Simulation summary

[HSE06+D3] SiSe2 [P-3m1, #164]: calculated band gap = 1.0 eV; vs experiment: SiSe2 (phase not stated): band gap = 2.4 eV
[r2SCAN+rVV10] As2Te3 [Pnma], no spin: V/N = 32 Å³/atom; vs experiment: As2Te3 (C2/m): volume = 28.25 Å³/atom (diffraction)
[r2SCANh] Ga2SeS2 [Imm2, #44]: magnetic moment = 0.0 μB per atom
[r2SCAN meta-GGA] CdPo [F-43m, #216]: V/N = 38 Å³/atom; vs experiment: volume = 37.01 Å³/atom (diffraction)
[G0W0@r2SCAN, with spin-orbit coupling where it matters, at 300 K] Tl2Si2O5 [P63/mmc, #194]: DOS mass of holes m_dh from G0W0 quasiparticle bands = 5.72 mₑ
[HSE06 hybrid DFT] Si7P8 [C2/m, #12]: V/N = 23 Å³/atom
[r2SCAN meta-GGA] Pd5AgHg2(001) surface [P4/mmm, #123]: surface energy σ = 1.4 J m-2
[r2SCAN+rVV10, from the Fermi surface] BiSnSe2 [R-3m]: average plasma frequency ω_p = 6.11 eV
[DFT (PBEsol)] Mg2InN [P-3m1, #164]: G = 23 GPa, tensile modulus = 62 GPa
[r2SCAN meta-GGA] LuZrCdTl5(102) surface [Pmmm, #47]: work function φ = 4.0 eV
[G0W0@r2SCAN, before the exciton] Rb2WO3(TeO3) [P213, #198]: calculated QP gap E_g (G₀W₀, no e–h interaction) = 5.75 eV
[HSE06 hybrid DFT] Pb2CdS3 [P-3m1, #164], carriers: both: minimum vertical separation between the two highest valence bands near the VBM (HSE06) = 1.56 eV, average effective mass of the heavier carrier (HSE06) = 0.38 mₑ